Calculated properties

Q: What does SevenNet-l3i5 (machine-learned potential) give for VZrCN (R3m) (-1% uniaxial strain along [0001])?
A: The volume is 10.6 A^3/atom.

Task: estimate the DFT-r2SCAN result for chalcopyrite ZnSnAs₂ (#122) ((001)-plane biaxial strain: +0.75%).
Answer: volume 25.5 A^3/atom
In experiments on unstrained ZnSnAs2 (I-42d), the volume is 25.04 Å³/atom (diffraction).